{"formula": "H3OI", "sg": "R3m", "case": "on the lattice of H3OBr", "xc": "rVV10", "remark": "doubtful: it relaxed to a cell whose proportions differ from the given one's by over 8%; without LO-TO splitting", "ω_max(Γ) [1/cm]": 2769}
{"formula": "PdPtAuCu2", "sg": "Cm", "case": "at 2.5 GPa", "xc": "DFT (r2SCAN)", "remark": "without LO-TO splitting", "ω_max(Γ) [1/cm]": 211}
{"formula": "Fr2AsIBr4", "sg": "I4mm", "xc": "hybrid DFT (HSE06)", "remark": "without LO-TO splitting", "ω_max(Γ) [1/cm]": 239}
{"formula": "AsOF", "sg": "Pna21", "xc": "rVV10", "remark": "doubtful: it relaxed to a cell whose proportions differ from the given one's by over 8%; without LO-TO splitting", "ω_max(Γ) [1/cm]": 727}
{"formula": "NaSbSe2", "sg": "R-3m", "case": "+1.5% biaxial strain in the (11-20) plane, other dimensions held", "xc": "Hartree-Fock", "remark": "without LO-TO splitting", "ω_max(Γ) [1/cm]": 201}
{"formula": "BaOs2O6", "sg": "P-31m", "xc": "HSE12", "remark": "without LO-TO splitting", "ω_max(Γ) [1/cm]": 705}
{"formula": "P2Se5", "sg": "Fdd2", "xc": "DFT (r2SCAN)", "remark": "without LO-TO splitting", "ω_max(Γ) [1/cm]": 413}
{"formula": "LaZnSi", "sg": "I-4m2", "xc": "DFT (PBEsol)", "remark": "without LO-TO splitting", "ω_max(Γ) [1/cm]": 400}
{"formula": "BaPdO3", "sg": "P63mc", "case": "+1.2% uniaxial strain along [11-20]", "xc": "DFT (PBEsol)", "remark": "without LO-TO splitting", "ω_max(Γ) [1/cm]": 599}
{"formula": "LiO", "sg": "P42/mnm", "xc": "hybrid DFT (HSE06)", "remark": "without LO-TO splitting", "ω_max(Γ) [1/cm]": 941, "lab value": "LiO (P63/mmc): highest zone-centre phonon = 790 cm⁻¹ (powder, Raman)"}
{"formula": "SnGe4", "sg": "R3m", "case": "+1.6% uniaxial strain along [0001]", "xc": "DFT (r2SCAN)", "remark": "without LO-TO splitting", "ω_max(Γ) [1/cm]": 275}
{"formula": "PtCuAl2", "sg": "I-4m2", "xc": "DFT (PBEsol)", "remark": "without LO-TO splitting", "ω_max(Γ) [1/cm]": 364}
{"formula": "VFe4AlSi2", "sg": "R-3m", "case": "-1.5% biaxial strain in the (10-10) plane", "xc": "SevenNet-l3i5 (machine-learned potential)", "remark": "without LO-TO splitting", "ω_max(Γ) [1/cm]": 373}
{"formula": "Ca2MgN2", "sg": "C2/m", "case": "+1% biaxial strain in the (001) plane, other dimensions held", "xc": "hybrid DFT (HSE06)", "remark": "without LO-TO splitting", "ω_max(Γ) [1/cm]": 570}
{"formula": "SnZn4Se2Te3", "sg": "R3m", "xc": "PET-OMAD-S (machine-learned potential)", "remark": "without LO-TO splitting", "ω_max(Γ) [1/cm]": 211}
{"formula": "Cu3Au-type HfPt3", "xc": "hybrid DFT (HSE06)", "remark": "without LO-TO splitting", "ω_max(Γ) [1/cm]": 168}